r²SCAN+rVV10 predicts that hexagonal Ni$_{2}$GaSb (space group P-6m2) has a volume of 15 Å^3/atom. PET-OMAD-S (machine-learned potential) gives MgZn7S7Se (space group P3m1) a Tr(κ$_{L}$)/3 at 300 K of 13.39 W/(m K), a phonon thermal conductivity perpendicular to the c-axis at 300 K of 15.21 W/(m K), a c-axis κ$_{lat}$ at 300 K of 9.741 W/(m K) and an average κ$_{L}$ at 300 K (isotopically pure) of 14.34 W/(m K). DFT-r2SCAN predicts that rhombohedral Ca$_{2}$RhPt$_{3}$ (space group R-3m) (shear strain of +6.75% between the [1-100] and [0001] directions) has a frequency of the lowest Γ-point optical mode (negative values denote imaginary frequencies) of 76.30 1/cm. PET-MAD-S 1.6 (machine-learned potential) gives FrRb2TaO4 (space group I-42m) (remark: without LO-TO splitting) a maximum zone-center phonon frequency (no LO-TO splitting) of 834 1/cm. DFT-PBEsol predicts that orthorhombic Y$_{2}$PdSn (space group Amm2) has a formation energy per atom of -0.8 eV atom⁻¹. SevenNet-0 (machine-learned potential) gives Mg2RuIn3 (space group R-3m) (remark: doubtful: it relaxed to a cell whose proportions differ from the given one's by over 8%) an elastic stiffness constant C$_{11}$ of 65.27 GPa, an elastic stiffness constant C$_{12}$ of 61.01 GPa, an elastic stiffness constant C$_{13}$ of 72.25 GPa, an elastic stiffness constant C$_{33}$ of 153.8 GPa, an elastic stiffness constant C$_{44}$ of 26.00 GPa and a highest Γ-point phonon frequency of the simulation cell of 283.4 1/cm. DFT-PBEsol predicts that rhombohedral In$_{4}$AlN$_{2}$As$_{3}$ (space group R3m) has a frequency of the lowest Γ-point optical mode (negative values denote imaginary frequencies) of 28.68 1/cm. PBEsol+D3 predicts that In2Ga3Sb5 (space group I-4m2) has a volume of 31 Å^3/atom. DFT-HSE06 gives tetragonal LuScV$_{2}$O$_{8}$ (space group I-4m2) (remark: without LO-TO splitting) a maximum zone-center phonon frequency (no LO-TO splitting) of 964 1/cm. DFT (LDA) gives monoclinic MgY$_{2}$F$_{8}$ (space group C2/m) (+3% strain along [010], no Poisson relaxation) an elastic strain energy of 7.627 meV atom⁻¹ and a stress along the uniaxial loading direction (positive for tension) of 6.440 GPa. r²SCAN+SOC predicts that β-PbO$_{2}$ ((110) biaxial strain, ε = +1.5%) has a volume of 14 Å^3/atom. In the lab, unstrained PbO2 (P42/mnm) shows a volume of 13.88 Å³/atom (diffraction). DFT-HSE06 predicts that MoP2 (space group Cmc21) has an electronic DOS in a window of about ±0.2 eV centered on the Fermi energy of 0.116 states/eV per atom.